Computed values

Sr₂Zn₃Al₅ (P4̄m2); r²SCAN; V/N: 21.0 A^3/atom
CuAu-ordered copper aluminum disulfide; SCAN+rVV10; V/N: 18.0 A^3/atom [experiment: CuAlS2 (I-42d): volume = 18.38 Å³/atom (diffraction)]
Cu2HgIn2Se5 (Cm); r2SCAN+SOC; V/N: 25.5 A^3/atom
PdAl4Si (R-3m); r²SCAN; V/N: 17.5 A^3/atom
Cs₃FI₂ (P3̄m1); SevenNet-0 (machine-learned potential) (remark: doubtful: it relaxed to a cell whose proportions differ from the given one's by over 8%); V/N: 47.2 A^3/atom
CdI2-type SiS2 (P-3m1); MACE-MPA-0+D3(BJ) (machine-learned potential); V/N: 18.1 A^3/atom [experiment: SiS2 (I-42d): volume = 21.34 Å³/atom (diffraction)]
Ag₂HgSnS₃Se (Cm), uniaxial [010] strain of +2%; AM05; V/N: 25.2 A^3/atom
LiBaSrCuO₄ (Pmmm); HSE06; V/N: 14.1 A^3/atom
Ca2GaSi3 (Pmm2); PBEsol; V/N: 20.2 A^3/atom
YInAl2N4 (I-4), +1.5% biaxial strain in the (001) plane; r²SCAN; V/N: 13.3 A^3/atom
molybdenum tetraboride (P6₃/mmc); r²SCAN; V/N: 8.2 A^3/atom
Ga₃AlN₃Sb (P3m1); PBEsol; V/N: 14.8 A^3/atom
Ta₃TiC₂Sn₂ (P3m1); PET-OMAD-S (machine-learned potential); V/N: 15.1 A^3/atom
Mg2YZn4 (I4/mmm); PET-OMAD-S (machine-learned potential); V/N: 17.8 A^3/atom
L10 MnPd (P4/mmm); HSE06; V/N: 15.5 A^3/atom [experiment: volume = 14.84 Å³/atom (diffraction)]
CaNiCu₄ (P6̄m2); r2SCAN+rVV10; V/N: 14.2 A^3/atom